Calculated properties

zinc blende ZnS / PET-MAD-S 1.6 (machine-learned potential) / average lattice thermal conductivity at 300 K: 43.66 W/(m·K) / κl,avg (300 K, no isotope scattering): 50.28 W/(m·K); vs expt.: thermal conductivity = 27 W/(m K) (m-ZnS grade)
PbCuF6 (R-3, no. 148) / DFT-PBEsol / min. optical phonon freq. at Γ (imag. as negative): 88.14 cm^-1
In3AlAs4 (Pm), on the lattice of In3AlSb4 / DFT (LDA) / calculated electronic band gap: 0.00 eV
Al2BAs3 (I-4m2, no. 119), cell parameters taken from Al2BP3 / DFT-HSE06 / calculated electronic band gap: 1.23 eV
low-pressure magnesium boron nitride, +0.8% biaxial strain parallel to (10-10) / DFT-PBEsol / min. optical phonon freq. at Γ (imag. as negative): 50.84 cm^-1
H (hydrogen) (P6_3/mmc, no. 194) / sX-LDA / cell volume per atom: 7.9 Å³ per atom
CdCu2GeS2Te2 (Fmm2, no. 42) / PET-OMat-S (machine-learned potential) (remark: without LO-TO splitting) / top zone-centre optical mode: 292 cm^-1
NiZrSi (P-62m, no. 189) / DFT-HSE06 / calculated electronic band gap: 0.00 eV
Ca2SiAl (Cmcm), on the lattice of Ca2GaAl / DFT-r2SCAN / average distance from each atom to its closest neighbor: 2.920 Å / mean distance between the silicon site and the 2 closest atoms: 2.717 Å
Ga3AlP4 (P3m1, no. 156) / DFT-HSE06 (remark: without LO-TO splitting) / top zone-centre optical mode: 455 cm^-1
hexagonal lanthanum oxide, +1.5% strain applied along the [11-20] axis / DFT-HSE06 / calculated electronic band gap: 5.27 eV; vs expt.: unstrained La2O3 (P-3m1): band gap = 5.4 eV
Hf3SrBaSe8 (Cm, no. 8) / DFT-PBEsol (remark: doubtful) / εs: 23.2
Sr3BaO4 (Pm-3m, no. 221), +2% biaxial strain parallel to (001) / LDA+SOC / min. optical phonon freq. at Γ (imag. as negative): -29.82 cm^-1
Li6OTe2 (P-3m1) / DFT-r2SCAN / electron effective mass: 0.61 m₀
MgCd2Zn3S6 (Pmm2) / PET-OMAD-S+D3(BJ) (machine-learned potential) / min. optical phonon freq. at Γ (imag. as negative): 38.98 cm^-1 / average lattice thermal conductivity at 300 K: 7.739 W/(m·K) / κl,avg (300 K, no isotope scattering): 8.077 W/(m·K)
K2Li2ThS4 (C2/m) / DFT-PBEsol / ΔHf: -1.60 eV/atom
chalcopyrite copper aluminum disulfide / HSE06+BSE / n(589 nm) with excitonic effects: 2.562; vs expt.: refractive index = 2.4 (chalcopyrite)
Mn3LiS4F2 (P-3m1, no. 164), +2% strain applied along the [11-20] axis / DFT-HSE06 / total magnetic moment per atom: 1.20 μB per atom
Mg2SrP2 (P-3m1, no. 164) / AM05 / cell volume per atom: 23.2 Å³ per atom
NbTaVC3 (C2, no. 5) / DFT-HSE06 / cell volume per atom: 10.3 Å³ per atom
SnSc2PbO6 (R3, no. 146) / optB88-vdW (remark: doubtful: it includes the strain energy of another functional's geometry) / ΔHf: -2.73 eV/atom
SnNi4Lu (Cmmm, no. 65) / WC / cell volume per atom: 14.4 Å³ per atom; vs expt.: SnNi4Lu (F-43m): volume = 14.18 Å³/atom (diffraction)
Hg2GeSiBi4 (I-4, no. 82) / rev-vdW-DF2 / density of electronic states g(E) within roughly 0.2 eV on either side of the Fermi level: 0.205 states/eV per atom
La3Ag5MgCa3 (Imm2, no. 44) / DFT-PBEsol / cell volume per atom: 25.9 Å³ per atom